{"compound": "NiAs-type PtSn", "method": "revPBE+D3", "lattice constant a [Å]": 4.107, "lattice constant c [Å]": 5.450, "observed": "a = 4.103, c = 5.428 Å (NiAs type)"}
{"compound": "Mn4Nb2O9", "space_group": "P-3c1, #165", "method": "revPBE", "spin moment of Mn [μB]": 4.04, "observed": "ordered moment 5 μB (ordered corundum, for Mn)"}
{"compound": "russellite Bi2WO6", "method": "r²SCAN+rVV10", "calculated least direct gap [eV]": 2.50}
{"compound": "AlVTe2O8", "space_group": "P21/c", "method": "DFT-HSE06", "volume [Å³/atom]": 13.6, "observed": "volume 13.05 Å³/atom (298 K, diffraction)"}